Computed values

Q: What does PBEsol give for Al2RhRu2Ti in P4mm, #99?
A: The calculated E_gap is 0.00 eV.

Q: What does PBEsol give for a (101)-oriented surface of BiAgOSe in P4/nmm, #129 (film thickness 3.7 Å)?
A: The calculated E_gap is 0.85 eV.
As measured, bulk BiAgOSe (P4/nmm) has a band gap of 0.96 eV (powder, optical characterization).

Q: What does r2SCAN+SOC give for MgAgSn in I4/mmm?
A: The calculated E_gap is 0.00 eV.

Task: estimate the HSE06 result for a (010)-oriented surface of AgCoY4 in C2/c, #15 (film thickness 12.1 Å).
Answer: calculated E_gap 0.00 eV

Q: What does PBEsol give for SnGeSc4Te8 in C222, #21 (remark: doubtful: it relaxed to a cell whose proportions differ from the given one's by over 8%)?
A: The calculated E_gap is 0.13 eV.

Task: estimate the HSE06 result for a (100)-oriented surface of Mn3Ba2As2O2 in I4/mmm, #139 (film thickness 5.9 Å) (remark: not the ground state).
Answer: calculated E_gap 0.00 eV

Q: What does HSE06 give for a (11-20)-oriented surface of Cu3Ni2Pt in P3m1, #156 (film thickness 3.9 Å)?
A: The calculated E_gap is 0.00 eV.

Q: What does HSE06 give for a sheet of CdSn7O8 in Pmm2 (1 layer)?
A: The calculated E_gap is 2.31 eV.

Q: What does HSE06 give for a (100)-oriented surface of InAgRbCl6 in C2, #5 (film thickness 13.8 Å) (remark: doubtful: the gap is so narrow that the bands may be crossed or inverted)?
A: The calculated E_gap is 0.09 eV.

Q: What does HSE06 give for SiGeBi6O14 in C2, #5?
A: The calculated E_gap is 0.00 eV.

Q: What does GW (G0W0@r2SCAN) give for AgScCa2Te4 in P2/m, #10?
A: The calculated E_gap is 1.36 eV.

Q: What does HSE06 give for a (100)-oriented surface of AlZn7 in I4/mmm, #139 (film thickness 9.7 Å)?
A: The calculated E_gap is 0.00 eV.

Task: estimate the PBEsol+DMFT result for Ni5Pd4Co2 in C2/m, #12.
Answer: calculated E_gap 0.00 eV

Q: What does optB88-vdW give for Zn2CaSr3 in P4/mmm, #123?
A: The calculated E_gap is 0.00 eV.

Q: What does HSEsol give for the (001) surface of MgScNi in Cmcm (7.5 Å film)?
A: The calculated E_gap is 0.00 eV.

Q: What does N12 give for a (11-20)-oriented surface of Cu2CaSrP2 in P-3m1, #164 (film thickness 8.0 Å)?
A: The calculated E_gap is 0.78 eV.